1. rock salt ZrN in No. 225, (001)-plane biaxial strain: -3%: DFT-PBEsol crystallographic density D_x 7.781 g/cm3, mean nearest-neighbor separation 2.208 Å, minimum first-shell distance around Zr 2.208 Å, longest Zr bond length in the first coordination shell 2.303 Å, strain along the (001) plane normal 1.188 % [experimental value: unstrained ZrN (fcc, Fm-3m): density = 7.32 g/cm³]
2. SrCaTe2 in No. 123: PET-OMAD-S (machine-learned potential) Hill shear modulus 23.10 GPa, Young's modulus (Voigt–Reuss–Hill average) 58.01 GPa, maximum phonon frequency at Γ (simulation cell) 147.8 1/cm, mixing enthalpy with respect to Fm-3m SrTe and Fm-3m CaTe 18.57 meV per atom, ν_H 0.256, speed of sound (longitudinal, polycrystalline) 3.865 km s⁻¹
3. CdCN2 in No. 166: DFT-PBEsol (remark: doubtful) κ_l,avg (300 K) 6.210 W/(m·K), κ_L along the c axis at 300 K 7.856 W/(m·K)
4. B2 NiAl in Pm-3m: DFT-PBEsol (remark: without LO-TO splitting) highest-frequency Γ mode without LO–TO splitting 304 1/cm
5. B2 ZrRu in Pm-3m: DFT-PBEsol elastic-constant Debye temperature T_D 389.0 K
6. PbTiS3 in No. 99: DFT-PBEsol crystallographic density D_x 5.094 g/cm3, mean nearest-neighbor separation 2.392 Å, a-axis length 4.638 Å, c-axis length 5.324 Å, mean first-shell distance at the S site 2.357 Å [experimental value: PbTiS3 (tetragonal): density = 5.6 g/cm³ (experimental density)]
7. Ga2InAs2Sb in I-4m2: PET-OMAD-S (machine-learned potential) bulk modulus B 54 GPa
8. antifluorite Ir2P: DFT-PBEsol V/N 14.1 Å³/atom [experimental value: volume = 14.19 Å³/atom (diffraction)]
9. ZnSe: Stillinger-Weber (force field) V/N 22.8 Å³/atom [experimental value: volume = 22.76 Å³/atom (diffraction)]
10. rock salt RbI: DFT-PBEsol a-axis length 7.294 Å, crystallographic density D_x 3.635 g/cm3, mean nearest-neighbor separation 3.647 Å, average distance between I and its 6 nearest neighbours 3.647 Å [experimental value: a = 7.32 Å (rocksalt), density = 3.55 g/cm³ (cubic, 298 K)]
11. Al2PSb in No. 115, +1% strain applied along the [100] axis: PBEsol0 calculated minimum direct energy gap 1.840 eV
12. zinc blende BeSe, pressurized to 8 GPa: PET-OMAD-S (machine-learned potential) Hill shear modulus 56.55 GPa, Young's modulus (Voigt–Reuss–Hill average) 144.3 GPa, elastic constant C11 158.1 GPa, elastic constant C12 82.07 GPa, elastic constant C44 73.78 GPa, ν_H 0.276
13. rutile MgF2, -1% strain applied along the [001] axis: DFT-PBEsol hole conductivity effective mass (directional harmonic mean) 2.936 m_0, strain energy E_s 0.787 meV per atom, uniaxial stress (+ tensile, − compressive) -1.645 GPa
14. Rh2CuAl in No. 25: DFT-r2SCAN enthalpy of formation -0.42 eV per atom
15. O3-NaScO2 in No. 166, (0001)-plane biaxial strain: +2%, cell clamped out of plane: DFT-PBE electron band mass 1.26 m_0
16. Pb2MoWO8 in No. 82: HSE06@PBE calculated E_gap 4.01 eV
17. hexagonal PtSn: DFT-PBEsol ρλ perpendicular to the c-axis 8.576 10⁻¹⁶ Ω m², ρ_0λ along c 16.05 10⁻¹⁶ Ω m²
18. HgF2 in No. 225, -1.6% strain applied along the [111] axis: MACE-MPA-0 (machine-learned potential) strain energy E_s 0.194 meV per atom, uniaxial stress (+ tensile, − compressive) -0.249 GPa
19. B2 MgAu in No. 221, -1.6% strain applied along the [001] axis: DFT-PBEsol crystallographic density D_x 10.61 g/cm3, mean nearest-neighbor separation 2.823 Å, minimum first-shell distance around Mg 2.823 Å, longest Mg bond length in the first coordination shell 2.823 Å, mean strain normal to the load axis 0.827 %
20. α-Ti in P63/mmc, at 6 GPa: MEAM (force field) (remark: without LO-TO splitting) highest-frequency Γ mode without LO–TO splitting 281 1/cm
21. ScPb3Se4 in No. 221: LAK (remark: doubtful: it includes the strain energy of another functional's geometry) enthalpy of formation -0.73 eV per atom
22. GaAlP2 in No. 160: DFT (LDA) electron band mass 0.33 m_0
23. Mo2AsP in No. 187: DFT-r2SCAN average DOS within approximately ±0.2 eV of the Fermi level 0.418 states/eV per atom, Fermi velocity averaged over the Fermi surface 5.786 10⁵ m/s, Hill shear modulus 129.9 GPa, Young's modulus (Voigt–Reuss–Hill average) 323.6 GPa, elastic constant C11 325.5 GPa, elastic constant C12 116.3 GPa
24. fcc Ir in Fm-3m, +3% biaxial strain in the (001) plane: optB88-vdW calculated E_gap 0.00 eV [experimental value: unstrained Ir (fcc, Fm-3m): band gap = 0 eV (a metal, no gap)]
25. rock salt HfC in No. 225: DFT-r2SCAN enthalpy of formation -1.14 eV per atom [experimental value: formation enthalpy = -55 kcal/mol, or -1.19 eV/atom (cubic face-centered)]
26. LiAsF6 in No. 148: DFT (LDA) V/N 10.1 Å³/atom
27. Be2C in Fm-3m, -1.5% biaxial strain in the (001) plane: DFT-PBEsol lowest optical phonon frequency at Γ (imaginary shown as negative) 679.3 1/cm, κ_l,avg (300 K) 130.2 W/(m·K), lattice contribution to the thermal conductivity normal to the c axis at 300 K 130.2 W/(m·K), κ_L along the c axis at 300 K 130.0 W/(m·K), orientation-averaged phonon thermal conductivity at 300 K for isotopically pure material 132.2 W/(m·K) [experimental value: unstrained Be2C (CaF2 type, Fm-3m): thermal conductivity = 21 W/(m K); unstrained Be2C (Fm-3m): thermal conductivity = 20.9 W/(m K) (ceramic, 293 to 697 K, hot-pressed or sintered); unstrained Be2C (cubic, Fm-3m): thermal conductivity = 21 W/(m K) (293 K)]
28. rutile-type ZnF2, pressurized to 6 GPa: DFT (LDA) V/N 10.7 Å³/atom [experimental value: ZnF2 (P42/mnm) at ambient pressure: volume = 11.56 Å³/atom (293 K, diffraction)]
29. rock-salt TiN in Fm-3m: DFT-r2SCAN V/N 9.5 Å³/atom [experimental value: volume = 9.49 Å³/atom (diffraction)]
30. YGaN2 in No. 115, (001)-plane biaxial strain: -2%: DFT (LDA) electron band mass 0.23 m_0
31. perovskite CsCdF3, (001)-plane biaxial strain: -1%: DFT-PBEsol (remark: doubtful) hole conductivity effective mass (directional harmonic mean) 0.927 m_0
32. alpha-B in No. 166, (0001)-plane biaxial strain: -3%, cell clamped out of plane: DFT-PBEsol mean nearest-neighbor separation 1.696 Å, minimum first-shell distance around B 1.650 Å, longest B bond length in the first coordination shell 1.901 Å